Computed values

Q: What does PBE give for B2AsSb (P-4m2)?
A: The calculated minimum direct band gap is 0.920 eV.

Q: What does AM05 give for a freestanding sheet of ordered GaSe0.5S0.5?
A: The ΔEf is -0.6 eV/atom.

Q: What does PBEsol give for trogtalite (CoSe2) (+1% uniaxial strain parallel to [111])?
A: The unit-cell edge length a is 5.744 angstrom, the density is 7.600 g/cm3, the ⟨dNN⟩ is 2.370 angstrom, the minimum first-shell coordination distance d_min of Se is 2.366 angstrom, the longest Se bond length in the first coordination shell is 2.582 angstrom and the average transverse strain is -0.268 %.
Experiment gives unstrained CoSe2 (Pa-3) a = 5.859 Å. Experiment gives unstrained CoSe2 (trogtalite, Pa-3) a density of 7.162 g/cm³ (298 K, X-ray cell volume).

Task: estimate the PBE result for Pt3PdGeSi3 (Pm) ((100) in-plane biaxial strain of -0.5%).
Answer: volume 16 Å^3/atom

Task: estimate the WC result for CoNi3 (I4/mmm) (+2% uniaxial strain parallel to [001]).
Answer: net magnetization 0.9 μB per atom
Measurements on unstrained Co0.25Ni0.75 (alloy, Fm-3m) find a saturation moment per atom of 0.89 μB.

Q: What does PBE give for tetragonal BaTiO3?
A: The energy difference ΔE with respect to the Amm2 phase is 2.46 meV atom⁻¹.

Task: estimate the r²SCAN result for LaPbAlNbO6 (P4/nmm).
Answer: mean density of states in a window of roughly ±0.4 eV centred on EF 0.248 states/eV per atom and energy difference ΔE with respect to the F-43m ordered configuration -23.37 meV atom⁻¹

Q: What does PBE give for anti-Ruddlesden-Popper Sr4P2O (I4/mmm) (+1.5% biaxial strain in the (001) plane)?
A: The calculated E_gap is 1.2 eV.

Q: What does AM05 give for CuZnO2 (Pmc21)?
A: The calculated E_gap is 0.0 eV.

Task: estimate the PBEsol result for Au2CuSn3 (P63/mcm).
Answer: unit-cell edge length a 7.366 angstrom, lattice constant c 5.393 angstrom, density 10.66 g/cm3, ⟨dNN⟩ 2.685 angstrom, minimum first-shell coordination distance d_min of Cu 2.680 angstrom and longest Cu bond length in the first coordination shell 2.696 angstrom

Task: estimate the PBEsol result for In2BAs3 (P3m1) (+1% uniaxial strain parallel to [0001]).
Answer: volume 23 Å^3/atom

Q: What does PBE give for ordered Sn0.25Ge0.75 (R3m) (-1% uniaxial strain parallel to [0001])?
A: The mean density of states in a window of roughly ±0.2 eV centred on EF is 0.080 states/eV per atom, the strain-induced change in total energy is 0.869 meV atom⁻¹ and the uniaxial tensile stress (negative in compression) is -0.999 GPa.

Q: What does PBE0 give for AlN (F-43m) (in the GaN lattice)?
A: The calculated E_gap is 5.2 eV.
When unstrained AlN (zincblende, F-43m) is measured, the band gap is 5.34 eV.

Q: What does PBEsol give for TaNbO5 (P2/m) (-2.25% uniaxial strain parallel to [010])?
A: The longest O bond length in the first coordination shell is 1.918 angstrom and the average transverse strain is -0.623 %.

Q: What does PBE give for ZrNb3Si2C6 (P3m1)?
A: The ΔEf is 0.0 eV/atom.

Task: estimate the HSE06@PBE result for ordered SnSe0.5S1.5 (R-3m).
Answer: calculated minimum direct band gap 1.516 eV

Task: estimate the PET-OMAD-S (machine-learned potential) result for eta2-AlCu ((001) in-plane biaxial strain of +3%).
Answer: volume 14 Å^3/atom
In experiments on unstrained AlCu (C2/m), the volume is 14.03 Å³/atom (diffraction).

Task: estimate the RPBE result for ordered Ga0.5Al0.5P (P-4m2).
Answer: hole effective mass (harmonic mean over directions) 0.276 m₀

Task: estimate the PET-OMat-S (machine-learned potential) result for Zn5HgS6 (P3m1).
Answer: lowest optical-branch frequency at the BZ center (negative for an imaginary mode) 30.00 cm-1

Task: estimate the WC result for Ga (Cmce) ((100) in-plane biaxial strain of +1%).
Answer: Fermi velocity averaged over the Fermi surface 7.884 10⁵ m/s

Q: What does WC give for YZrS2 (R-3m)?
A: The mean density of states in a window of roughly ±0.2 eV centred on EF is 0.483 states/eV per atom and the Fermi velocity averaged over the Fermi surface is 7.183 10⁵ m/s.

Q: What does PBE give for KLaRu2S6 (P4/mmm) (remark: doubtful)?
A: The spin polarization around the Fermi energy is -1.62 % and the max. atomic spin moment ms is 0.939 μ_B.

Q: What does PET-OMat-S (machine-learned potential) give for chalcopyrite ZnGeAs2 (+0.5% uniaxial strain parallel to [001])?
A: The volume is 24 Å^3/atom.
In the lab, unstrained ZnGeAs2 (I-42d) shows a volume of 22.40 Å³/atom (diffraction).

Q: What does SevenNet-0 (machine-learned potential) give for HfSiC2 (P3m1) (remark: without LO-TO splitting)?
A: The highest phonon wavenumber at q = 0 (without LO–TO splitting) is 825 cm-1.

Task: estimate the PBE+U result for Cs3Cd2CoF9 (Amm2).
Answer: volume 18 Å^3/atom

Task: estimate the PBE result for PbVGe2 (R3m) (in the PbSiGe2 lattice).
Answer: ⟨dNN⟩ 2.777 angstrom and ⟨d⟩ from the V site to its 4 NNs 2.683 angstrom

Q: What does PET-OMAD-S (machine-learned potential) give for Au2In3Sb (R3m) ((0001) in-plane biaxial strain of -0.75%)?
A: The strain-induced change in total energy is 0.506 meV atom⁻¹ and the average in-plane stress (tensile positive) is -0.470 GPa.

Task: estimate the PBEsol result for L12 NiPt3 (remark: doubtful: it includes the strain energy of another functional's geometry).
Answer: ΔEf 0.0 eV/atom

Task: estimate the PBE+D3 result for MgSnO2 (P4mm).
Answer: volume 17 Å^3/atom

Q: What does PBE0@PBE give for 10H-SiC (P3m1) (+1% uniaxial strain parallel to [1-100])?
A: The calculated minimum direct band gap is 4.771 eV.
When unstrained SiC (cubic, F-43m) is measured, the smallest direct gap is 6.0 eV (300 K).

Task: estimate the PBE result for AlP (Fm-3m) (in the AlAs lattice).
Answer: mean density of states in a window of roughly ±0.2 eV centred on EF 0.428 states/eV per atom and Fermi velocity averaged over the Fermi surface 6.129 10⁵ m/s

Task: estimate the optB88-vdW result for Mg2GaVP4 (I-4) (+2% biaxial strain in the (100) plane, other dimensions held).
Answer: strain-induced change in total energy 7.394 meV atom⁻¹ and average in-plane stress (tensile positive) 2.492 GPa